First-principles data

Al5Cu in P4/mmm by DFT (PBE) → computed band gap 0.00 eV
YAlO3 in R32 by rSCAN → computed band gap 4.77 eV
SnF4 in I4/mmm, +1.6% biaxial strain in the (001) plane, other dimensions held by r²SCAN+D3(BJ) → computed band gap 4.02 eV
InGa4As2Sb3 in R3m, on the lattice of InGa4P2Sb3 by DFT (PBEsol) → computed band gap 0.00 eV
GeTiO4 in Cmmm by r²SCAN0 → computed band gap 3.92 eV
Cd2AsBr in P3m1, +0.5% isotropic strain within the (0001) plane by rSCAN → computed band gap 0.00 eV
AlGa2InO6 in R3, +3.38% shear, axes [0001] and [11-20] by DFT (PBEsol) → computed band gap 2.58 eV
AlGa3S6 in Cm by RPBE+D3 → computed band gap 1.23 eV
MnBi2S2Te2, sheet by DFT (PBEsol) → computed band gap 0.47 eV
SnGeS2TeSe, 2D form, +2% in-plane uniaxial strain perpendicular to the shortest lattice vector by DFT (PBE) → computed band gap 0.00 eV
NbAlPb2O6 in P4/mmm, uniaxially strained by +3% along [110] by WC → computed band gap 0.84 eV
BaTiO3 in Amm2, -2.4% biaxial strain in the (001) plane by GW (G0W0 from PBE) → computed band gap 3.58 eV; vs experimental value: unstrained BaTiO3 (P4mm): band gap = 3.4 eV (bulk)
ScSb3SeTe5 in Cm by PBE+D3(BJ) → computed band gap 0.39 eV
Sc2GaN3 in C2/m by DFT (PBE) → computed band gap 0.85 eV
Hg6TeS2Se3 in Cm, lattice parameters set to Pb6TeS2Se3 values by DFT (PBEsol) → computed band gap 0.00 eV
Ga2PAs in Pmn21, -2% biaxial strain in the (001) plane by HSE06@PBE (remark: doubtful: the k-points may have missed a band edge, or a crossing of bands) → computed band gap 1.86 eV; vs experimental value: unstrained GaP0.5As0.5 (alloy, F-43m): band gap = 2.05 eV
hafnium germanate (HfGeO4) in C2/m by PBE0 → computed band gap 6.18 eV
Li2PTaO6 in R3 by r2SCAN meta-GGA → computed band gap 3.80 eV
Al6Cu4CoRu in P2/m, 4.5 GPa by PW91 → computed band gap 0.00 eV
alpha-B in R-3m, +0.75% uniaxial strain along [1-100] by HSE06@PBE → computed band gap 2.10 eV; vs experimental value: unstrained B (phase not stated): band gap = 1.55 eV (298 K)
cubic SrTiO3 in Pm-3m, +1% biaxial strain in the (001) plane by WC → computed band gap 1.72 eV; vs experimental value: unstrained SrTiO3 (Pm-3m): band gap = 3.2 eV (298 K)
fcc lead by DFT (PBE) → computed band gap 0.00 eV; vs experimental value: band gap = 0 eV (a metal, no gap)
CoMnTe2 in Pmma by AM05 → computed band gap 0.00 eV
Hf2SrCaO6 in Amm2 by DFT (PBEsol) → computed band gap 3.73 eV
strontium nitride iodide (Sr2NI) in R-3m by DFT (PBE) → computed band gap 1.78 eV
zinc-blende ZnSe in F-43m by PBE0 → computed band gap 2.85 eV; vs experimental value: band gap = 2.7 eV (p-type)
CdI2-type magnesium bromide, +1% isotropic strain within the (0001) plane by HSE06@PBE → computed band gap 5.41 eV; vs experimental value: unstrained MgBr2 (P-3m1): band gap = 8.2 eV
Al2GaAs3 in Imm2, uniaxially strained by -3.6% along [100] by DFT (PBEsol) → computed band gap 1.03 eV
In3SbP2 in I-4m2 by PBE0 → computed band gap 0.90 eV
As8Te9 in R-3m by PBE+D3(BJ) → computed band gap 0.00 eV
wurtzite AlAs in P63mc, +3% biaxial strain in the (0001) plane, other dimensions held by HSE06@PBE → computed band gap 1.88 eV; vs experimental value: unstrained AlAs (F-43m): band gap = 2.16 eV
NbFeO2Se2 in Cmmm, lattice parameters set to AlNbO2Se2 values by revPBE (remark: doubtful) → computed band gap 0.00 eV